[PET-OMAD-S (machine-learned potential)] trigonal N₂SZr₂ [P-3m1]: atomic volume = 14.2 Å³ per atom [experiment: volume 14.43 Å³/atom (diffraction)]
[PET-MAD-S 1.6 (machine-learned potential)] A-type yttrium oxide [P-3m1]: atomic volume = 13.6 Å³ per atom [experiment: Y2O3 (Ia-3): volume 14.87 Å³/atom (diffraction)]
[WC] tetragonal Co₂HfSi₂ [I4/mmm], under biaxial strain of -2% in the (110) plane: calculated energy gap = 0.00 eV
[r²SCAN+rVV10] hexagonal hafnium disulfide [P6₃mc]: density = 5.930 g/cm3, mean nearest-neighbor separation = 2.542 Å, cell length a = 3.633 Å, unit-cell edge length c = 11.89 Å, S-site bond length averaged over the 3 nearest neighbours = 2.542 Å [experiment: HfS2 (P-3m1): density 6.03 g/cm³]
[r2SCAN] cubic CuGa₂Pd [Fm-3m]: atomic volume = 14.0 Å³ per atom
[SevenNet-l3i5 (machine-learned potential)] rhombohedral As₂CsNa₃Rb₂ [R-3m]: B_0 = 13 GPa
[PBEsol] monoclinic hafnium(IV) nitride [C2/m], under biaxial strain of -0.75% in the (001) plane (remark: doubtful): static dielectric constant = 40.9 [experiment: Hf3N4 (amorphous): static permittivity 30 (film, grown by atomic layer deposition)]
[r2SCAN] CdZn2In2O6 [R3m], +1.5% biaxial strain in the (11-20) plane (remark: without LO-TO splitting): ω_max(Γ) = 689 cm^-1
[LDA] tetragonal HgNa₂S₄Si [I-42m]: electron band mass = 0.24 m_0
[LDA] rhombohedral AlSr₅ [R32] (remark: doubtful: it includes the strain energy of another functional's geometry): E_form = 0.13 eV per atom
[r2SCAN] TiAs2S6 [R3], -0.75% biaxial strain in the (0001) plane: calculated energy gap = 1.50 eV
[PET-OMat-S (machine-learned potential)] orthorhombic Pt₆TaV [Cmmm], under biaxial strain of +0.8% in the (001) plane: min. optical phonon freq. at Γ (imag. as negative) = 47.65 cm^-1
[r2SCAN] trigonal C₃TiVW [P3m1], biaxially strained by +1% in the (10-10) plane, cell otherwise fixed (remark: without LO-TO splitting): ω_max(Γ) = 666 cm^-1
[r2SCAN] tetragonal Ga₂MgN₄Si [I-42m], under biaxial strain of -3% in the (001) plane: cell length a = 4.404 Å, unit-cell edge length c = 8.821 Å, density = 4.811 g/cm3, mean nearest-neighbor separation = 1.829 Å, shortest Si–neighbor distance in the first coordination shell = 1.746 Å, longest Si–neighbour distance in the first coordination sphere = 1.746 Å
[HISS] trigonal Nb₅S₆Ta [P-31m]: DOS within ~0.4 eV of E_F = 0.454 states/eV per atom
[revTPSS] monoclinic AsBiSTe₂ [P2/m] (remark: doubtful: it includes the strain energy of another functional's geometry): E_form = -0.16 eV per atom